Mn5Sc3Ti4O16 (P2)
functional: r2SCAN
shear modulus: 60 GPa
Young's modulus: 161 GPa

BiLa₃N (#221)
functional: r²SCAN+rVV10
shear modulus: 42 GPa
Young's modulus: 107 GPa

HfPd2 (I4/mmm)
functional: r2SCAN
shear modulus: 44 GPa
Young's modulus: 121 GPa

ZnO (Pm-3n)
functional: PBEsol
shear modulus: 27 GPa
Young's modulus: 75 GPa
measured: ZnO (P63mc): Young's modulus = 120 GPa (303 K); ZnO (wurtzite, P63mc): shear modulus = 46 GPa (single crystal, average computed from measured stiffnesses)

Rh4Ge3Sb6Se3 (R-3)
functional: r²SCAN+rVV10
shear modulus: 53 GPa
Young's modulus: 135 GPa

CsCu₁₂Ni₄Sb₂Si₁₄Tb₇ (#123)
functional: r2SCAN
shear modulus: 53 GPa
Young's modulus: 133 GPa

SrLaAlTiO6 (P4mm)
functional: r2SCAN
shear modulus: 125 GPa
Young's modulus: 309 GPa

α-tin monosulfide
functional: r2SCAN
shear modulus: 19 GPa
Young's modulus: 45 GPa
measured: shear modulus = 23.11 GPa (polycrystal, 97% dense, ultrasonic speeds), Young's modulus = 39.6 GPa (ultrasonic pulse echo)

CsSbSe₃ (#4)
functional: r²SCAN+rVV10
shear modulus: 9 GPa
Young's modulus: 22 GPa

PdSe₃Sr₄ (#221)
functional: r²SCAN+rVV10
shear modulus: 28 GPa
Young's modulus: 69 GPa

lithium imide (#62)
functional: r2SCAN
shear modulus: 35 GPa
Young's modulus: 82 GPa

ScHf3N (Pmn21)
functional: r2SCAN
shear modulus: 68 GPa
Young's modulus: 173 GPa